| Formula | Space group | Theory | Result | experimental value |
|---|---|---|---|---|
| thallium antimony sulfide | P2₁/c | DFT-r2SCAN | volume 29.6 Å³/atom | TlSbS2 (P-1): volume = 26.66 Å³/atom (diffraction) |
| Sr8As5Br | I-4 | r²SCAN+rVV10 | bulk modulus 38 GPa | - |
| chalcopyrite ZnSiAs2 | I-42d | r²SCANh | calculated minimum direct energy gap 1.86 eV; calculated energy gap including spin-orbit interaction 1.80 eV; crystal density 4.72 g/cm³; decomposition energy (negative if stable) -109 meV/atom | smallest direct gap = 2.13 eV (300 K, A transition, electroreflectance), band gap = 1.7 eV (chalcopyrite, 298 K), density = 4.7 g/cm³ (chalcopyrite) |
| AlP | Iba2 | DFT-r2SCAN | crystal density 2.28 g/cm³; decomposition energy (negative if stable) 56 meV/atom; cohesive energy 4.18 eV atom⁻¹ | AlP (F-43m): cohesive energy = 4.26 eV per atom (bulk 3D crystal); AlP (cubic, F-43m): density = 2.4 g/cm³ (300 K) |